1. Fe₂DyGe₂ (I4/mmm, No. 139): DFT-PBE volume 16.2 Å³ per atom [experiment: volume = 16.36 Å³/atom (diffraction)]
2. zinc-blende aluminum phosphide: rSCAN computed band gap 1.92 eV [experiment: band gap = 2.5 eV (sphalerite, 298 K)]
3. beta-zinc diphosphide: DFT-PBE lattice constant a 8.878 Å, lattice constant b 7.329 Å, lattice constant c 7.612 Å, density 3.497 g/cm³, mean distance to the nearest neighbour 2.257 Å, β of the conventional cell 102.4 ° [experiment: a = 8.863, b = 7.288, c = 7.56 Å (on the paper's own axes), density = 3.55 g/cm³ (β, monoclinic)]
4. SnSi (F-43m), Ge substituting for Sn, 1 in 16: PET-MAD-S 1.6 (machine-learned potential) substitution energy -0.14 eV
5. NbMoN2 (P3m1), (11-20) surface, 4.4 Å film: DFT (r2SCAN) density of states within about 0.2 eV of the Fermi level 0.528 states/eV per atom
6. TiGeO4 (Cmmm), (100) surface, 6.4 Å film: RPBE ionization potential 7.58 eV
7. MgZnO2 (P3m1), (11-20) surface, 4.9 Å film: DFT-PBEsol electron affinity 3.48 eV
8. MoTaS₄ (Pmmn, No. 59), freestanding sheet, 2 ML: DFT-PBE density of states within about 0.2 eV of the Fermi level 0.422 states/eV per atom
9. Bi₂SrO₆ (P3̄1m, No. 162), (112̄0) surface plane, 8.4-Å-thick slab: DFT-PBEsol electron affinity 6.11 eV
10. NbTaSc₂O₈ (Immm, No. 71), (001) surface plane, 10.3-Å-thick slab: DFT-PBE (remark: doubtful: it includes the strain energy of another functional's geometry) surface energy 0.44 J/m²
11. TlCsI₂ (P3̄m1, No. 164): PET-OMAD-S (machine-learned potential) volume 47.3 Å³ per atom
12. cubic barium zirconate (Pm3̄m, No. 221), neutral vacant Zr site, pure-element reservoirs, 40-atom supercell: DFT-PBE (remark: doubtful: it includes the strain energy of another functional's geometry) formation energy 15.74 eV
13. InGa2Al3N6 (Cm), neutral Al vacancy (site 2 of 3), 36-atom cell, from the pure elements: DFT (r2SCAN) formation energy 9.31 eV
14. Sn₇La₃ (Cmmm, No. 65), substitutional In on the Sn site (site 2 of 4), x_In = 14.3%: DFT-PBE lattice constant a 4.647 Å, lattice constant b 26.30 Å, lattice constant c 4.717 Å, mean distance from the doped site to its 10 nearest neighbours 3.357 Å, change in volume per atom -0.128 %
15. MoW₃S₈ (P6̄m2, No. 187), neutral Mo antisite on the W site (site 2 of 2), calculated in a cell of 36 atoms: rVV10 mean outward shift of the defect site's first shell of neighbours 0.001 Å, largest shift of a host atom 0.005 Å
16. CuSnO₂ (P4mm, No. 99), freestanding sheet, 1 ML: PBE+D3(BJ) mean distance to the nearest neighbour 2.022 Å, height between the outermost atoms 1.557 Å, lattice constant a 3.821 Å